Calculated properties

According to r²SCAN, F1 O4 P1 W1 (C2/c, no. 15) (biaxially strained by -1% in the (001) plane) has a length of lattice vector a of 6.973 Å, a unit-cell edge length b of 7.818 Å, a cell parameter along the c axis of 7.489 Å, a crystal density of 5.409 g/cm³, a mean nearest-neighbour (NN) spacing of 1.664 Å and a shortest bond length from W to its first coordination sphere of 1.989 Å. At the rVV10 level, Hf4Ta4TeSe3 (I4mm) shows an E_form of -0.61 eV per atom. According to r2SCAN+D3(BJ), BaPbI (barium lead iodide) (R-3m, no. 166) has a bulk modulus B0 of 18 GPa. According to LDA+U, cubic Sr2NiWO6 (Fm-3m) has a largest local spin magnetic moment μ_spin of 1.780 μ_B. As measured, Sr2NiWO6 (I4/m) has an ordered moment of 1.9 μB (for Ni, give or take 0.2, at 1.5 K, by neutron diffraction, on a powder). According to LDA, CsInBiH (cesium indium bismuth hydride) (P3m1, no. 156) has an E_form of -0.32 eV per atom. At the rVV10 level, xenon (Im-3m, no. 229) (under 0.5 GPa pressure) shows a V/N of 51.8 A^3/atom. At the r²SCAN level, InMoW2Se3 (indium molybdenum tungsten selenide) (P2_1/m, no. 11) shows a crystal density of 8.405 g/cm³, a mean nearest-neighbour (NN) spacing of 2.751 Å, a length of lattice vector a of 9.089 Å, a unit-cell edge length b of 4.488 Å, a cell parameter along the c axis of 9.097 Å and a lattice angle β of the conventional cell of 119.8 deg. At the HSE level, Au6In5Bi (R32) (+4.5% uniaxial strain along [1-100]) (remark: doubtful) shows an elastic strain energy of 5.567 meV per atom. At the GGA-PBEsol level, PuSi3 (plutonium silicide) (P4/mmm, no. 123) shows an aggregate shear-wave velocity VS of 3.299 km/s and a Debye temperature from elastic wave velocities of 431.9 K. According to GGA-PBEsol, intermetallic Cu3ZnAl2 (Imma, no. 74) has a V/N of 12.7 A^3/atom. According to r2SCAN+D3(BJ), S4 Te2 Zr3 (P3m1, no. 156) (under 6 GPa pressure) has a computed energy gap of 0.00 eV. At the r²SCAN level, In5GaAs2Sb4 (Pm) (-0.5% uniaxial strain along [010]) (remark: doubtful) shows an average DOS within approximately ±0.4 eV of the Fermi level of 0.447 states/eV per atom.